BEEF-vdW gives Ca3In2Al intermetallic in Cmmm a formation energy from the elements of -0.35 eV per atom.

r2SCAN meta-GGA gives ilmenite-type MnGeO3 in R-3 a lowest zone-center optical phonon frequency (negative if imaginary) of 157.0 cm⁻¹.

HSE06 hybrid DFT gives InGaBAlP4 in Pm (-3.6% [001] uniaxial strain, lateral dimensions fixed) an average nearest-neighbour interatomic distance of 2.175 Å, a shortest P nearest-neighbour distance of 1.968 Å and a maximum first-shell bond length around phosphorus of 2.464 Å.

r2SCAN meta-GGA predicts that LiO2Cl in C2/c has a static dielectric constant ε_0 of 8.1.

DFT (PBEsol) gives NaMg4Sb3 (sodium magnesium antimonide) in P4/mmm (external pressure of 2 GPa) (remark: doubtful: two programs disagree under PBEsol) a lowest zone-center optical phonon frequency (negative if imaginary) of -42.61 cm⁻¹.

optB86b-vdW predicts that ordered WS1.25Se0.75 in P3m1 (external pressure of 1 GPa) has a mean atomic volume of 18.5 Å³ per atom.

HSE06 hybrid DFT predicts that ordered AuSn0.75Ge0.25As in P1 (remark: doubtful) has an electron band mass of 0.14 mₑ.

HSE06 hybrid DFT gives ordered Hg0.5Mg0.5Se in Pmc21 (+3.6% biaxial (001) strain at constant perpendicular cell length) an average nearest-neighbour interatomic distance of 2.658 Å, a shortest Hg nearest-neighbour distance of 2.717 Å and a maximum first-shell bond length around mercury of 2.736 Å.

In the lab, unstrained CaAl2O4 (P21/c) shows a volume of 12.73 Å³/atom (diffraction). r2SCAN meta-GGA gives CaAl2O4 (calcium aluminum oxide) in P21/m (+1.2% uniaxial deformation along [100]) a mean atomic volume of 10.4 Å³ per atom.

HSE06 hybrid DFT predicts that SrTi2C2 (strontium titanium carbide) in I4/mmm (in the unit cell of SrMn2C2) has a lowest zone-center optical phonon frequency (negative if imaginary) of 102.1 cm⁻¹.

HSE06 hybrid DFT predicts that Mg2Pb3 intermetallic in R-3m has a calculated bandgap of 0.00 eV.

PET-OMAD-S+D3(BJ) (machine-learned potential) gives Au2CdSiTe4 in I-42m a mean atomic volume of 29.3 Å³ per atom.

rMGGAC gives LaBiRuAlO6 in R3 a total magnetic moment per atom of 0.10 μB per atom.

DFT-LDA predicts that MnFe in P-6m2 has an electronic density of states near the Fermi level (within about 0.2 eV) of 1.081 states/eV per atom and a Fermi velocity averaged over the Fermi surface of 3.717 10⁵ m/s.

r2SCAN meta-GGA gives Mg2C (magnesium carbide) in Fm-3m ((001) biaxial strain, ε = -1.5%) a calculated direct band gap of 2.140 eV.

SevenNet-l3i5 (machine-learned potential) gives TiIrCoAl intermetallic in F-43m a K_0 of 196 GPa.

MACE-MPA-0 (machine-learned potential) gives LiFeHf2O6 (lithium iron hafnium oxide) in R3 a lowest zone-center optical phonon frequency (negative if imaginary) of 107.5 cm⁻¹.

HSE06 hybrid DFT gives Au4BP in P4/mmm an electronic density of states near the Fermi level (within about 0.2 eV) of 0.378 states/eV per atom.

r2SCAN+rVV10 gives Ge2S3Se in Pm (remark: doubtful) an electron band mass of 0.43 mₑ.

When K2O2 (Cmce) is measured, the formation enthalpy is -495.34 kJ/mol (298 K). DFT-LDA predicts that KO (potassium oxide) in P63/mmc has a formation energy from the elements of -1.33 eV per atom.

DFT (PBEsol) gives Ni2AgGa intermetallic in I4/mmm a lowest zone-center optical phonon frequency (negative if imaginary) of 144.6 cm⁻¹.

DFT-LDA gives ordered Nb0.5Ta0.5S1.5Te0.5 in P3m1 (in the unit cell of NbVS3Te) a calculated bandgap of 0.00 eV.

r2SCAN meta-GGA gives ScAuAg in I4mm (+2% uniaxial strain along [110]) a unit-cell edge length a of 3.574 Å, a lattice parameter c of 8.748 Å, a ρ of 10.40 g/cm3, an average nearest-neighbour interatomic distance of 2.861 Å, a shortest Au nearest-neighbour distance of 2.856 Å and a maximum first-shell bond length around gold of 2.996 Å.

DFT-LDA predicts that NbOsAs (niobium osmium arsenide) in F-43m (in the unit cell of NbOsSb) has a calculated bandgap of 0.00 eV.